Computed values

r2SCAN+rVV10 shifted to the HSE06 gap run on Rb2CePmS4 in P2/m finished: refractive index at 589 nm (perpendicular to the ab plane) = 1.99, refractive index at 589 nm (along b) = 2.09, refractive index at 589 nm (along a) = 2.09
r2SCAN+U run on hodgkinsonite (Zn2MnSiO6H2) finished: elastic constant (C44) = 44.6 GPa, elastic constant (C55) = 32.7 GPa, elastic constant (C66) = 37.4 GPa, elastic constant (C15) = 13.5 GPa, elastic constant (C25) = 9.2 GPa, elastic constant (C35) = 6.3 GPa
r2SCAN+U+rVV10 run on VCs2Br4Cl2 in Fmmm, #69 finished: quadrupole coupling size (V) = 10.9 MHz, highest NQR line (V) = 2.33 MHz, field gradient Vzz (Cl) = 10.5 ×10²¹ V/m², field gradient's asymmetry (Cl) = 0.17, quadrupole coupling size (Cl) = 20.8 MHz, highest NQR line (Cl) = 10.4 MHz
DFT (r2SCAN) run on Ag2IrMg8 in Immm, #71 finished: nearest neighbours (Mg–Ir) = 2.77 Å, nearest neighbours (Mg–Mg) = 2.81 Å, nearest neighbours (Mg–Ag) = 2.82 Å
DFT (r2SCAN) run on YAu2Zn in R-3m finished: nearest neighbours (Au–Zn) = 2.73 Å, nearest neighbours (Y–Au) = 3.00 Å
r2SCAN+rVV10 run on La4S3 in R-3m, #166 finished: log moment slope with log volume = 1.44, hydrostatic bulk modulus = 57.5 GPa
DFT (r2SCAN) run on InNi6Sc13 in R-3m, #166 finished: quadrupole coupling size (In) = 20.1 MHz, highest NQR line (In) = 3.36 MHz
DFT (r2SCAN) run on Ga2RhMn in P4/mmm, #123 finished: volume = 14 Å³ per atom
DFT (r2SCAN) run on PtRhV2H in P4/mmm, #123 finished: theoretical band gap with spin-orbit coupling = 0.00 eV
hybrid DFT (HSE06) run on defect chalcopyrite Al2CdS4 in I-4, #82 finished: theoretical least direct gap = 4.00 eV, theoretical band gap with spin-orbit coupling = 3.94 eV; vs experiment: optical gap = 3.94 eV (assuming a direct transition, at 85 K, from optical transmittance and reflectance, on a single crystal), band gap = 4.2 eV (tetragonal, approximate)
r2SCAN+U run on Co2Fe3NbP6O24 in R3, #146 finished: effective density of valence states at 300 K = 3e+20 per cm³, distance to the next valence band of its spin = 0.02 eV, distance to the valence top of the other spin = 0.11 eV
r2SCAN+rVV10 run on RbGe2SiP3 in Pmc2_1, #26 finished: field gradient Vzz (Rb) = -6.48 ×10²¹ V/m², field gradient's asymmetry (Rb) = 0.97, quadrupole coupling size (Rb) = 20.9 MHz, highest NQR line (Rb) = 12.0 MHz, field gradient Vzz (Si) = -2.84 ×10²¹ V/m², field gradient's asymmetry (Si) = 0.01
r2SCAN+rVV10 run on YNa2KBr6 in R3, #146 finished: electron effective mass = 10.00 electron masses
DFT (r2SCAN) run on Ru5NiSc2B2 in P4/mbm, #127 finished: states at the Fermi level = 0.82 per eV per atom
r2SCAN shifted to the HSE06 gap run on Nb2SeSBr2 in Imm2 finished: theoretical onset above band gap = 0.01 eV, onset of direct absorption at 10 per μm = 1.35 eV, efficiency of an ideal solar cell 0.5 μm thick by direct absorption = 26.7 %
DFT (r2SCAN) run on Li3NdTm2Se6 in C2/m finished: electron effective mass = 0.45 electron masses